Computed values

With DFT (r2SCAN), we obtain for TiNiGeSi (Pmn21) a formation enthalpy of -0.4 eV per atom. With BLYP, we obtain for PbHg3S4 (lead mercury sulfide) (P-43m) a calculated lowest direct bandgap of 1.190 eV. With DFT (PBEsol), we obtain for manganese aluminum boride MAB phase ((001) biaxial strain, ε = +2.4%) a calculated bandgap of 0.0 eV. Experimentally, unstrained Mn2AlB2 (Cmmm) has a band gap of 0 eV (metallic, no gap). Calculations on Mo6Ni7 intermetallic (R-3m) (under uniaxial strain of +2% in the [1-100] direction) with DFT (r2SCAN) yield a mean ε_trans of -0.674 %. With CAM-B3LYP, we obtain for Rb2Li2ZrSe4 (rubidium lithium zirconium selenide) (C222) an atomic volume of 31 Å³/atom. Calculations on K2CP2 (C2/m) with LAK (remark: doubtful) yield a harmonic average of the effective mass of holes over crystal directions of 1.493 m0. Calculations on Ge2N2O (Cmc21) (+2% uniaxial deformation along [010], cell otherwise fixed) with DFT (PBEsol) (remark: without LO-TO splitting) yield a maximum zone-center phonon frequency (no LO-TO splitting) of 877 cm⁻¹. Calculations on MgAg2SiTe4 (I-42m) (under uniaxial strain of -1.5% in the [110] direction) with PET-OMAD-S (machine-learned potential) yield an atomic volume of 30 Å³/atom. Calculations on B3P2As (Pmm2) (at 4 gigapascals) with DFT (PBEsol) yield a longest B bond length in the first coordination shell of 2.042 Å and a ΔV/V_0 of -2.362 %. Calculations on TiCo4Ge3 (titanium cobalt germanide) (I4/mmm) ((001) biaxial strain, ε = +2.4%) with AM05 yield a net magnetization of 0.3 Bohr magnetons per atom. With hybrid DFT (HSE06), we obtain for ZnHg2SSe2 (P3m1) a calculated bandgap of 0.0 eV. Calculations on ZnAl2SiN4 (I-42m) with optPBE-vdW yield a G_VRH of 120.8 GPa, a polycrystalline Young's modulus (Hill) of 299.9 GPa, an elastic modulus C11 of 293.0 GPa, an elastic modulus C12 of 138.2 GPa and an elastic modulus C13 of 149.2 GPa. Calculations on InGa3As2Sb2 (Pmm2) with DFT-LDA yield an atomic volume of 27 Å³/atom. Calculations on Pu2Pt2Ge (P4/mbm) with DFT (PBEsol) (remark: not the ground state) yield a transverse acoustic velocity v_T in polycrystalline form of 1.460 km s⁻¹ and a Debye temperature Θ_D from the average sound velocity of 179.4 K. Calculations on Ir3Pb7 intermetallic (Im-3m) with DFT (r2SCAN) yield a density ρ of 14.02 g/cm3, an average nearest-neighbour interatomic distance of 2.887 Å, an a-axis lattice constant of 9.866 Å and a mean distance between the Pb site and its first-shell neighbors of 3.000 Å. Calculations on Pt5Cu3 intermetallic (Cmmm) with GAM yield an atomic volume of 15 Å³/atom. Calculations on TaCoIr intermetallic (Pmma) with MACE-MPA-0 (machine-learned potential) yield a total energy with respect to the Pmmm-ordered phase of 7.718 meV/atom. With DFT (PBEsol), we obtain for CrB-type scandium monosilicide ((100) biaxial strain, ε = +3%) an atomic volume of 18 Å³/atom. With DFT (r2SCAN), we obtain for Tl2NbO3F (I4mm) an atomic volume of 17 Å³/atom. Calculations on C10H6Tl2F4N4 (C2/m) (at 4 gigapascals) with DFT-LDA (remark: doubtful) yield a harmonic average of the effective mass of holes over crystal directions of 2.028 m0. Calculations on AlNbO4 (P21212) (-1% biaxial strain in the (100) plane) with DFT (r2SCAN) yield a calculated bandgap of 2.7 eV. Calculations on TlHCl2 (P21/m) with BEEF-vdW (remark: doubtful: it relaxed to a cell whose proportions differ from the given one's by over 8%) yield an electron effective mass m* of 0.74 m0. Calculations on C6H8In2O4 (P-1) with DD-r2SCANH yield a calculated lowest direct bandgap of 5.966 eV. Calculations on Cs2SnH5F (I4mm) with DFT (PBEsol) yield a formation enthalpy of -0.6 eV per atom.